Q: What does PBEsol give for a neutral Mg vacancy in MgSc (space group R-3m) (32-atom cell)?
A: The electronic density of states near the Fermi level (within about 0.4 eV) is 1.172 states/eV per atom.

Task: estimate the PBE result for NaCl-type sodium iodide.
Answer: total (electronic + ionic) dielectric constant 8.1
Experiment gives it a static permittivity of 7.28 (293 K).

Q: What does PBEsol give for a (111)-oriented surface of damiaoite (PtIn₂) (11.0 Å thick) (remark: doubtful)?
A: The electronic density of states near the Fermi level (within about 0.2 eV) is 0.464 states/eV per atom.

Q: What does PET-MAD-S 1.6 (machine-learned potential) give for Mg₆SbAs₃ (space group No. 8)?
A: The bulk modulus B0 is 48 GPa.

Q: What does optB86b-vdW+U give for K₂MgNiF₆ (space group No. 123)?
A: The largest atomic spin magnetic moment is 1.851 Bohr magnetons.

Task: estimate the PET-MAD-S 1.6+D3(BJ) (machine-learned potential) result for a two-dimensional structure of BiSbTe₃ (space group No. 10) (layer count 1).
Answer: energy of cleavage 0.34 J/m2

Task: estimate the PBEsol result for a (110)-oriented surface of anatase-type zirconia (5.7 Å thick).
Answer: average nearest-neighbor distance 1.961 Å, slab thickness between the outermost nuclei 4.595 Å and shortest interatomic distance 1.939 Å

Task: estimate the HSE06 result for a two-dimensional structure of HfZrSe₄.
Answer: electron affinity 4.92 eV